r2SCAN predicts that the manganese silicide Mn11Si8 [Pnma] has a modulus of rigidity of 92 GPa and a modulus of elasticity in tension of 226 GPa.
PBEsol gives the titanium mercury nitride Ti2HgN [P6_3/mmc] a modulus of rigidity of 89 GPa and a modulus of elasticity in tension of 226 GPa.
r2SCAN predicts that Ti2WIn intermetallic [P4/mmm] has a modulus of rigidity of 71 GPa and a modulus of elasticity in tension of 183 GPa.
r2SCAN gives Zr2V3Ni [P63/mmc] a modulus of rigidity of 54 GPa and a modulus of elasticity in tension of 142 GPa.
r2SCAN gives Ta2MnAl3 [R-3m] a modulus of rigidity of 125 GPa and a modulus of elasticity in tension of 299 GPa.
r2SCAN+U gives Y7Mn8VTe8O48 [P-1] a modulus of rigidity of 69 GPa and a modulus of elasticity in tension of 180 GPa.
r2SCAN predicts that RuSe2 [Pa-3] has a modulus of rigidity of 103 GPa and a modulus of elasticity in tension of 252 GPa.
r2SCAN predicts that the copper indium vanadium oxide Cu16In7VO32 [C2] has a modulus of rigidity of 60 GPa and a modulus of elasticity in tension of 159 GPa.
r2SCAN+rVV10 predicts that the gallium zirconium selenide GaZr4Se8 [R-3m] has a modulus of rigidity of 28 GPa and a modulus of elasticity in tension of 63 GPa.
r2SCAN predicts that UPtGa [P-62m] has a modulus of rigidity of 51 GPa and a modulus of elasticity in tension of 134 GPa.
r2SCAN predicts that TiRe [Pm-3m] has a modulus of rigidity of 79 GPa and a modulus of elasticity in tension of 214 GPa.
r2SCAN predicts that X2-Lu2SiO5 [C2/c] has a modulus of rigidity of 68 GPa and a modulus of elasticity in tension of 169 GPa. Measurements on it find a shear modulus of 71 GPa (polycrystal, 295 K, impulse excitation) and a Young's modulus of 176 GPa (polycrystal, 295 K, impulse excitation).
r2SCAN+U predicts that the magnesium manganese hafnium oxide MgMnHf2O6 [R3] has a modulus of rigidity of 71 GPa and a modulus of elasticity in tension of 185 GPa.
r2SCAN predicts that Pb2MgUO6 [P21/c] has a modulus of rigidity of 42 GPa and a modulus of elasticity in tension of 109 GPa.
r2SCAN gives Sm3Cu4Sn4 intermetallic [Immm] a modulus of rigidity of 55 GPa and a modulus of elasticity in tension of 136 GPa.
r2SCAN gives the manganese palladium germanide MnPdGe [P-62m] a modulus of rigidity of 36 GPa and a modulus of elasticity in tension of 99 GPa.
r2SCAN predicts that the strontium tin oxide Sr4Sn3O10 [Pbca] has a modulus of rigidity of 71 GPa and a modulus of elasticity in tension of 182 GPa.
r2SCAN+rVV10 gives Sn6SiO8 [F-43m] a modulus of rigidity of 23 GPa and a modulus of elasticity in tension of 58 GPa.
r2SCAN gives In2BiAs [I-42d] a modulus of rigidity of 22 GPa and a modulus of elasticity in tension of 57 GPa.
r2SCAN+rVV10 gives the cesium indium telluride CsInTe [Pnma] a modulus of rigidity of 8 GPa and a modulus of elasticity in tension of 20 GPa.
r2SCAN gives Ni7Pt4 intermetallic [P-1] a modulus of rigidity of 88 GPa and a modulus of elasticity in tension of 231 GPa.
r2SCAN gives filled skutterudite Co4SnSb12 a modulus of rigidity of 54 GPa and a modulus of elasticity in tension of 135 GPa.
r2SCAN gives the strontium ruthenium oxide Sr6Ru3O14 [P3] a modulus of rigidity of 24 GPa and a modulus of elasticity in tension of 62 GPa.
r2SCAN predicts that Ta5Os intermetallic [C2/m] has a modulus of rigidity of 91 GPa and a modulus of elasticity in tension of 242 GPa.
r2SCAN gives Ca2Pt4Zn3 intermetallic [Cmce] a modulus of rigidity of 41 GPa and a modulus of elasticity in tension of 110 GPa.
r2SCAN gives the zirconium palladium silicide ZrPd5Si [P4/mmm] a modulus of rigidity of 66 GPa and a modulus of elasticity in tension of 177 GPa.
r2SCAN+rVV10 predicts that Bi2Te3 [P21/m] has a modulus of rigidity of 13 GPa and a modulus of elasticity in tension of 33 GPa. Experimentally, Bi2Te3 (R-3m) has a shear modulus of 18 GPa (polycrystal, 300 K, resonant ultrasound) and a Young's modulus of 32.4 GPa (single crystal, bulk, nanoindentation).
r2SCAN gives TcBe4Cd3Sn8P16 [I-4] a modulus of rigidity of 35 GPa and a modulus of elasticity in tension of 91 GPa.
r2SCAN+rVV10 predicts that SnSO4 [P-1] has a modulus of rigidity of 14 GPa and a modulus of elasticity in tension of 37 GPa.
r2SCAN+rVV10 gives PbGeO4 [I4_1/a] a modulus of rigidity of 52 GPa and a modulus of elasticity in tension of 140 GPa.
r2SCAN predicts that Sb4Te2Se [R-3m] has a modulus of rigidity of 15 GPa and a modulus of elasticity in tension of 37 GPa.
r2SCAN+rVV10 gives OsSb16Si16Te47 [P1] a modulus of rigidity of 14 GPa and a modulus of elasticity in tension of 36 GPa.